Calculated properties

With PBEsol, we obtain for SrMnO3 in I4/mcm, #140 a volume of 10.7 Å³ per atom. When SrMnO3 (P63/mmc) is measured, the volume is 11.64 Å³/atom (diffraction). With PBE, we obtain for Mg3Zn5O8 in Cm, #8 a density of 4.254 g/cm³, a mean distance to the nearest neighbour of 1.967 Å, a lattice constant a of 7.913 Å, a lattice constant b of 7.937 Å, a lattice constant c of 6.561 Å and a β of the conventional cell of 90.01 °.